Task: estimate the DFT (LDA) result for ZnLiRbF₆ (P312) (uniaxial strain ε = -0.75% along [0001]).
Answer: atomic volume 14 Å^3/atom

Task: estimate the hybrid DFT (HSE06) result for PbIrV (F4̄3m).
Answer: lowest Γ-point phonon frequency excluding acoustic modes (imaginary reported as negative) 174.2 cm⁻¹

Task: estimate the rev-vdW-DF2 result for Pt3SSe2Te3 (P3m1) (remark: without LO-TO splitting).
Answer: highest Γ-point phonon frequency 275 cm⁻¹

Task: estimate the vdW-DF3-opt1 result for ordered Rb₂Se₀.₅Te₀.₅ (R3̄m) ((112̄0) plane strained biaxially by -2.4%).
Answer: E_strained − E_unstrained 3.819 meV per atom and avg. in-plane stress (+ = tension) -0.568 GPa

Q: What does DFT-PBEsol give for TaNO (I4₁md)?
A: The atomic volume is 13 Å^3/atom.
In experiments on TaNO (P21/c), the volume is 10.76 Å³/atom (diffraction).

Q: What does PBEsol+DMFT give for MoOBr2I2 (C2/m)?
A: The theoretical energy gap is 0.0 eV.

Q: What does DFT (LDA) give for GaO (I4/mmm)?
A: The atomic volume is 13 Å^3/atom.

Q: What does DFT-PBEsol give for CuCaSr₂ (P4mm)?
A: The resistivity ρ at 300 K is 25 μΩ·cm.

Q: What does PET-MAD-S 1.6 (machine-learned potential) give for Cu₂Sc₃Mg (P4/mmm)?
A: The lowest Γ-point phonon frequency excluding acoustic modes (imaginary reported as negative) is 87.74 cm⁻¹.

Task: estimate the DFT (LDA) result for Ga₇PBi₆ (I4̄m2) (remark: doubtful: it includes the strain energy of another functional's geometry).
Answer: formation energy from the elements 0.0 eV/atom

Q: What does PET-MAD-S 1.6 (machine-learned potential) give for Ag₆SrF₈ (R3̄) (uniaxial strain ε = -3% along [11̄00])?
A: The atomic volume is 16 Å^3/atom.

Task: estimate the HISS+SOC result for tetragonal IrV.
Answer: theoretical energy gap 0.0 eV